PBE run on MnPt (#123), under biaxial strain of +3% in the (001) plane (remark: doubtful: the run may have ended in a false, metastable or unconverged electronic or spin state) finished: atomic volume = 15.3 A^3/atom; vs experiment: unstrained MnPt (P4/mmm): volume = 13.79 Å³/atom (diffraction)
Stillinger-Weber (force field) run on Cd5ZnS3Se3 (#156) finished: bulk modulus B = 61 GPa
PBEsol run on In2Ga2NAs3 (#6) finished: E_f = -0.07 eV atom⁻¹
MACE-MPA-0 (machine-learned potential) run on TiMoSi2 (#11), -2.4% [001] uniaxial strain (remark: doubtful: it relaxed to a cell whose proportions differ from the given one's by over 8%) finished: E_strain = 3.435 meV/atom, uniaxial stress (tension positive) = -3.028 GPa
PBE+D3 run on GeSiO4 (Cmmm), -1.6% uniaxial strain along [100] finished: calculated band gap = 2.61 eV
PBE run on Sr2Ni2Cd (#15) finished: lattice constant a = 10.16 Å, cell length b = 5.939 Å, c-axis lattice parameter = 8.140 Å, conventional unit-cell parameter β = 103.3 deg
r2SCAN run on ordered Sn0.5Ge1.5Pb (#119) finished: E_f = 0.18 eV atom⁻¹
PBE+U run on Li2MnNiO4 (#74) finished: E_f = -1.93 eV atom⁻¹
HSE06@PBE run on SnO (Cmc21) finished: calculated band gap = 2.08 eV; vs experiment: SnO (P4/nmm): band gap = 0.7 eV
PBE run on YScGaN3 (#156), under biaxial strain of -0.75% in the (0001) plane finished: lattice constant a = 3.243 Å, c-axis lattice parameter = 7.806 Å, theoretical density = 5.735 g/cc, mean distance to the closest neighbouring atom = 2.255 Å, smallest first-neighbour distance of scandium = 2.242 Å, maximum distance from Sc to its first-shell neighbors = 2.294 Å
PBEsol run on TiSiO4 (#65) finished: reciprocal of the direction-averaged inverse hole effective mass = 1.773 m0, Voigt–Reuss–Hill shear modulus = 149.6 GPa, modulus of elasticity (Hill average) = 375.8 GPa, VRH Poisson's ratio = 0.256, aggregate compressional wave velocity VP = 10.36 km/s
PBE run on Mg5S2Se2Te (#160) finished: E_f = -1.21 eV atom⁻¹
PBE run on MnZnHf2O6 (#146) finished: E_f = -2.62 eV atom⁻¹
PBE run on cubic MgZrF6, under 20 GPa pressure (remark: without LO-TO splitting) finished: highest Γ-point phonon frequency = 809 cm-1
PBEsol run on Ba2ScTaO6 (Pmm2) finished: atomic volume = 13.8 A^3/atom
PBE run on PbMg2SSe2 (P-3m1) finished: bulk modulus B = 58 GPa